{"formula": "Sc2Al", "sg": "P63/mmc", "case": "+1% biaxial strain in the (10-10) plane, other dimensions held", "xc": "DFT (r2SCAN)", "density of electronic states g(E) within roughly 0.2 eV on either side of the Fermi level [states/eV per atom]": 1.207, "strain energy [meV/atom]": 2.076, "average in-plane stress (σxx + σyy)/2 (tensile > 0) [GPa]": 1.650}
{"formula": "Ta6FeBi2", "sg": "P-62m, No. 189", "case": "lattice parameters set to Zr6FeBi2 values", "xc": "DFT (r2SCAN)", "⟨dNN⟩ [Å]": 2.713, "avg. 1NN shell distance (Ta site) [Å]": 3.177}
{"formula": "tungsten silicide", "sg": "Pnma, No. 62", "case": "(001) biaxial strain, ε = -1.6%", "xc": "PET-OMat-S (machine-learned potential)", "strain energy [meV/atom]": 9.844, "average in-plane stress (σxx + σyy)/2 (tensile > 0) [GPa]": -7.031}
{"formula": "LaAg3O4", "sg": "Pm-3n, No. 223", "xc": "AM05", "volume per atom [Å³ per atom]": 14.0}
{"formula": "Cr3NbHf2N6", "sg": "P3m1, No. 156", "xc": "hybrid DFT (HSE06)", "remark": "doubtful: it includes the strain energy of another functional's geometry", "ΔHf [eV/atom]": -1.16}
{"formula": "strontium orthovanadate", "sg": "C2, No. 5", "xc": "DFT (r2SCAN)", "remark": "doubtful", "me* [m_0]": 2.23}
{"formula": "Sc2CuGa3", "sg": "P3m1, No. 156", "xc": "PET-OMAD-S (machine-learned potential)", "ΔHf [eV/atom]": -0.61}
{"formula": "BaIn4Sb2", "sg": "C2/m, No. 12", "xc": "MACE-MPA-0 (machine-learned potential)", "remark": "doubtful: it relaxed to a cell whose proportions differ from the given one's by over 8%", "volume per atom [Å³ per atom]": 32.1}
{"formula": "Pd5PtSn8", "sg": "P2/m", "xc": "DFT (r2SCAN)", "calculated band gap Eg [eV]": 0.00}
{"formula": "C30H32N2O2", "sg": "P-1, No. 2", "case": "pressurized to 4 GPa", "xc": "PET-MAD-S 1.6+D3(BJ) (machine-learned potential)", "volume per atom [Å³ per atom]": 7.1, "experiment": "C30H32N2O2 (P-1) at ambient pressure: volume = 9.14 Å³/atom (293 K, diffraction)"}
{"formula": "Zr4Cu3", "sg": "I4/mmm, No. 139", "xc": "PET-OMAD-S (machine-learned potential)", "minimum optical phonon frequency ω_min at the Γ point (imaginary modes negative) [cm-1]": 71.31}
{"formula": "niobium hemicarbide", "sg": "P-3m1, No. 164", "case": "(11-20) biaxial strain, ε = +1%", "xc": "DFT (PBEsol)", "density of electronic states g(E) within roughly 0.2 eV on either side of the Fermi level [states/eV per atom]": 0.483, "average Fermi velocity [10⁵ m/s]": 2.833, "strain energy [meV/atom]": 3.852, "average in-plane stress (σxx + σyy)/2 (tensile > 0) [GPa]": 4.480}